Ga2Ru2YB [P4/mmm] / SevenNet-l3i5 (machine-learned potential) (remark: without LO-TO splitting) / highest optical phonon frequency at Γ: 393 cm⁻¹
HgSr2I4 [R-3m], at the lattice parameters of Ca2HgI4 / DD-r2SCANH / calculated band gap: 4.53 eV
IrCdRbBr5Cl [P1] / HSE06 hybrid DFT / mean separation ⟨d⟩ between bromine and its 2 closest neighbors: 2.635 angstrom
BiInTe2 [R3m] / DFT-LDA / V/N: 32.0 Å³/atom
RhNaTe2 [R-3m] / r2SCAN meta-GGA / ΔEf: -0.68 eV per atom
GaAlS2 [Cm] / rVV10 / V/N: 22.5 Å³/atom
NaBC [P6_3/mmc], under biaxial strain of +1.5% in the (0001) plane / DFT (PBEsol) / lowest zone-centre optic mode frequency (negative when imaginary): 154.2 cm⁻¹
Cd3ZnAu4La2 [C222] / r2SCAN meta-GGA / ρ: 10.69 g/cm^3 / average nearest-neighbor distance: 2.848 angstrom / a-axis length: 5.934 angstrom / unit cell dimension b: 12.95 angstrom / c: 5.934 angstrom / mean separation ⟨d⟩ between zinc and its 8 closest neighbors: 2.841 angstrom
Ca4Co4BCSi2 [C2/m] / HSE06 hybrid DFT / calculated band gap: 0.00 eV
Ga2Rh3Y [P6/mmm] / mBEEF (remark: doubtful) / D(E) averaged from about 0.2 eV below to about 0.2 eV above EF: 0.560 states/eV per atom
wurtzite BP [P63mc], -3.6% uniaxial strain along [0001] / SOGGA11 (remark: without LO-TO splitting) / highest optical phonon frequency at Γ: 845 cm⁻¹ [measured: unstrained BP (zinc blende, F-43m): highest zone-centre phonon 794 cm⁻¹ (300 K, Raman scattering)]
CuMoTiHf [P4mm] / DFT (PBEsol) / ΔEf: -0.13 eV per atom
Cs2Ag2HfS4 [C222] / rSCAN / harmonic mean of the directional hole effective masses: 0.916 mₑ
ZrSc3 [P4/mmm] / DFT (PBEsol) (remark: doubtful) / c-axis resistivity scaling figure of merit (ρ0λ): 11.38 10⁻¹⁶ Ω m²
Ga3Mg5Sr2 [Amm2] / PET-MAD-S 1.6 (machine-learned potential) / Debye temperature derived from elastic moduli: 269.8 K
Lu2MgC2 [P-3m1] / PET-OMat-S (machine-learned potential) (remark: without LO-TO splitting) / highest optical phonon frequency at Γ: 446 cm⁻¹